Computed values

tetragonal Ta2LaCsO7 (P4/mmm, No. 123) | HSE06 | theoretical minimum vertical gap between the valence and conduction bands 4.09 eV | calculated density 7.12 g/cm³ | decomposition energy (negative if stable) 4 meV/atom
orthorhombic TiOI (Pmmn, No. 59) | r2SCAN+U+rVV10 | theoretical minimum vertical gap between the valence and conduction bands 1.08 eV
monoclinic RbFeO5S (P21, No. 4) | HSE06 | theoretical minimum vertical gap between the valence and conduction bands 4.38 eV | calculated density 2.94 g/cm³
FeS4 (P21/c) | PBE | theoretical minimum vertical gap between the valence and conduction bands 0.53 eV
rhombohedral ScLa3O6 (R-3, No. 148) | HSE06 | theoretical minimum vertical gap between the valence and conduction bands 5.63 eV | calculated density 5.64 g/cm³ | decomposition energy (negative if stable) 32 meV/atom
monoclinic RhP2O7 (P21, No. 4) | r2SCAN | theoretical minimum vertical gap between the valence and conduction bands 0.50 eV
CrF4 (Imm2) | r2SCAN+U | theoretical minimum vertical gap between the valence and conduction bands 0.68 eV
monoclinic AuRbS (C2/c, No. 15) | HSE06 | theoretical minimum vertical gap between the valence and conduction bands 2.82 eV
rhombohedral BiLiS2 (R-3m, No. 166) | HSE06 | theoretical minimum vertical gap between the valence and conduction bands 2.03 eV | calculated density 5.46 g/cm³ | decomposition energy (negative if stable) 2 meV/atom
RbCdIn2P3 (P3m1) | HSE06 | theoretical minimum vertical gap between the valence and conduction bands 1.09 eV
rhombohedral HfCu3Te3I (R3m, No. 160) | HSE06 | theoretical minimum vertical gap between the valence and conduction bands 2.26 eV
NiAs-type manganese(II) selenide (P63/mmc, No. 194) | HSE06 | theoretical minimum vertical gap between the valence and conduction bands 2.63 eV; vs experimental value: MnSe (F-43m): band gap = 3.4 eV (film)
cubic AlTl2NaF6 (Fm-3m, No. 225) | HSE06 | theoretical minimum vertical gap between the valence and conduction bands 5.68 eV | theoretical E_gap with SO coupling 5.46 eV | calculated density 6.38 g/cm³ | decomposition energy (negative if stable) -15 meV/atom
tetragonal AgKCs2F6 (I4/mmm, No. 139) | HSE06 | theoretical minimum vertical gap between the valence and conduction bands 1.97 eV
Mg(BrO3)2 (P21/c) | HSE06 | theoretical minimum vertical gap between the valence and conduction bands 6.23 eV
LiAlSe2 (Pmc21) | HSE06 | theoretical minimum vertical gap between the valence and conduction bands 3.31 eV | calculated density 3.44 g/cm³ | decomposition energy (negative if stable) 11 meV/atom; vs experimental value: LiAlSe2 (Pna21): band gap = 3.6 eV (powder, optical band gap)